* HfTe2 (P-3m1), Ti substituting for Hf, 1 in 9: DFT-PBE average DOS within approximately ±0.4 eV of the Fermi level 0.300 states/eV per atom
* ordered Ta0.5Nb0.5N (P-6), B_N defect, substitution level 1/18: DFT-PBEsol a 5.199 angstrom, c 5.802 angstrom, average of the 5 shortest interatomic distances from the doping site 2.165 angstrom, relative variation of the volume per atom 0.805 %
* Mg3CdZn2O6 (P3m1), neutral Va_Mg defect (site 3 of 3), 36-atom host supercell: DFT-PBE net spin magnetization integrated over the cell 1.993 Bohr magnetons, largest atomic spin magnetic moment 0.280 Bohr magnetons
* PdAuSn8 (C222), (010) surface, 5.9 Å film: DFT-PBE E_vac − E_F 4.11 eV
* (110) γ-CuI surface, 14.7 Å thick film: DFT-PBEsol mean NN distance 2.553 angstrom, slab thickness d between the centres of the outermost atoms 12.99 angstrom, minimum interatomic distance 2.520 angstrom
* BiSbTe3, neutral Va_Te defect (next to 3 Bi and 3 Sb) in a sheet, 35-atom host supercell: DFT-PBE ionization potential (IP) 4.79 eV
* WSi2, (0001)-oriented film, around 9 angstroms thick, outermost silicon swapped out for copper: RPBE E_vac − E_F 4.70 eV
* ZrTe2 (P-3m1), neutral O_i defect, Te-rich case, periodic cell with 27 atoms: PBE+D3(BJ) defect formation energy -1.99 eV
* Sb2SeTe2, sheet, under +0.75% of biaxial strain in its plane: hybrid DFT (HSE06) (remark: doubtful) E_vac − E_CBM 4.66 eV
* TaNbO5 (C2/m): DFT-PBEsol atomic volume 13.8 Å^3/atom
* corundum-type In2O3 (R-3c), (0001) surface, 4.9 Å film: MACE-MPA-0 (machine-learned potential) surface energy σ 1.15 J m-2
* ScFeGe (P31m): DFT-PBE a 6.482 angstrom, c 3.961 angstrom
* PtAsF (P3m1), sheet, 1 layer: rev-vdW-DF2 enthalpy of formation -0.69 eV atom⁻¹
* MgCd2S2Se (Cm), -2.4% biaxial strain in the (11-20) plane, indexed on the ordered cell: DFT-PBE calculated largest energy gap near the Fermi level 1.253 eV, calculated energy of the lowest unoccupied state relative to the highest occupied state 1.253 eV
* ZrPt2Se2S4, isolated sheet: HSE06@PBE calculated band-gap energy 1.91 eV
* YAl2 (Fd-3m), Lu substituting for Y, 1 in 8: MACE-MPA-0 (machine-learned potential) substitutional energy 0.15 eV
* GaAlO3 (Cm), neutral Va_O defect (next to 1 Al and 3 Ga), 30-atom host supercell: HSE06+D3(BJ) calculated largest energy gap near the Fermi level 3.924 eV, calculated energy of the lowest unoccupied state relative to the highest occupied state 3.924 eV [measured: GaAlO3 (alloy, R-3c): band gap = 6.45 eV (film, XPS energy-loss onset)]
* (110) cubic BAs surface (F-43m), 8.5 Å thick film: DFT-PBE (remark: doubtful: it includes the strain energy of another functional's geometry) surface energy σ 1.49 J m-2
* Ga2Al2SnO8 (C2/m), neutral Ga vacancy, 39-atom cell: DFT (r2SCAN) mean radial displacement of the defect's first coordination shell (positive outward) 0.169 angstrom, largest displacement of a host atom 0.312 angstrom
* Ga4PAs2Sb (Cm): PET-OMAD-S (machine-learned potential) B_0 62 GPa
* (10-10) NiAs-type VP surface, 13.6 Å thick film: LDA (VWN) (remark: doubtful: it includes the strain energy of another functional's geometry) surface energy σ 2.04 J m-2
* LiRhAl2 (Fm-3m), Ge_Al defect, substitution level 1/16: BLYP (remark: doubtful: it includes the strain energy of another functional's geometry) substitutional energy 1.09 eV
* ZrN, (10-10) film, about 8 Å thick, with V for the outermost Zr: DFT-PBE net magnetization 0.14 μB per atom
* ordered Sn0.25Si0.75O2 (C2): PW91 atomic volume 14.7 Å^3/atom
* (100) NiSi2P3 surface (Imm2), 10.5 Å thick film: optB86b-vdW E_vac − E_F 5.41 eV
* (100) In2GaN3 surface (Cmc21), 10.4 Å thick film: PBE0@PBE E_vac − E_CBM 4.33 eV
* GeSi3C3Sn (P3m1), neutral Si_C defect (site 3 of 3), vs. pure elements, 32 atoms/cell: PET-OMAD-S (machine-learned potential) defect formation energy 1.59 eV
* Ti4AlSi4Ge3 (C2): DFT (r2SCAN) enthalpy of formation -0.43 eV atom⁻¹
* (100) Cu2AlN2I surface (I-4m2), 7.6 Å thick film: DFT-PBEsol (remark: doubtful: it includes the strain energy of another functional's geometry) surface energy σ 0.42 J m-2
* tetragonal SrC2, neutral Va_C defect, 48-atom host supercell: DFT (r2SCAN) mean radial displacement of the defect's first coordination shell (positive outward) -0.383 angstrom, largest displacement of a host atom 0.383 angstrom
* NbS2 (R-3m), sheet, 4 layers: LDA+SOC average DOS within approximately ±0.2 eV of the Fermi level 0.571 states/eV per atom
* (100) TiSiO4 surface (Cmmm), 15.7 Å thick film: PW91 (remark: doubtful: it includes the strain energy of another functional's geometry) surface energy σ 0.65 J m-2